Compound  Space group  System  Functional  Remark  Result  lab value
Cd2SeTe  R3m  -  HSE06@PBE  -  calculated lowest direct bandgap 0.779 eV  -
Zr2WMoS8  Pm  +1% biaxial strain in the (001) plane  PBE+D3(BJ)  -  density of states within about 0.4 eV of the Fermi energy 0.559 states/eV per atom; total energy per atom referenced to zero strain 2.333 meV atom⁻¹; average in-plane stress (tensile positive) 2.084 GPa  -
rhombohedral NaH₆SO₆F  R3, No. 146  -  SevenNet-0 (machine-learned potential)  -  atomic volume 8.4 Å3/atom  -
orthorhombic ordered Zr₉NiGe₁.₅Si₀.₅  Pmmm, No. 47  -  PBE  -  atomic volume 20.1 Å3/atom  -
rhombohedral ScGaO₃  R32, No. 155  (0001) in-plane biaxial strain of -1.2%  SevenNet-l3i5 (machine-learned potential)  without LO-TO splitting  highest Γ-point phonon frequency 644 cm-1  -
orthorhombic Ca₄Mn₆MoO₁₆  Fmm2, No. 42  -  r²SCAN  -  net spin moment 0.00 μB per atom  -
hexagonal Sc₂CoSiN₄  P6̄m2, No. 187  -  PW91  -  density of states within about 0.2 eV of the Fermi energy 0.769 states/eV per atom; spin polarization near the Fermi level -15.19 %; largest single-site spin moment (m_max) 1.195 μB  -
ZrMoN2  C2/m  +0.8% biaxial strain in the (001) plane  PBEsol  -  unit-cell edge length a 15.35 Å; lattice parameter b 3.047 Å; c-axis length 5.704 Å; density 8.035 g/cm³; mean nearest-neighbour (NN) spacing 2.175 Å; minimum first-shell coordination distance d_min of Mo 2.117 Å  -
Pt3TeS2Se3  -  sheet, +1% biaxial strain in its plane  GFN1-xTB (tight binding)  -  total energy per atom referenced to zero strain 1.642 meV atom⁻¹; average in-plane stress (tensile positive) 0.663 N/m  -
TaVC2  P4/mmm  -  SCAN  -  density of states within about 0.2 eV of the Fermi energy 0.475 states/eV per atom; mean Fermi velocity ⟨vF⟩ 5.511 10⁵ m/s  -
orthorhombic TiMnGa₂  Cmmm, No. 65  (001) in-plane biaxial strain of +0.75%  LDA  -  net spin moment 0.52 μB per atom  -
cubic LiAlH₄ (LAH)  P4̄3m, No. 215  -  PBEsol  without LO-TO splitting  highest Γ-point phonon frequency 1892 cm-1  LiAlH4 (alpha, monoclinic, P21/c): highest zone-centre phonon 1829 cm⁻¹ (powder, 300 K, Raman spectroscopy)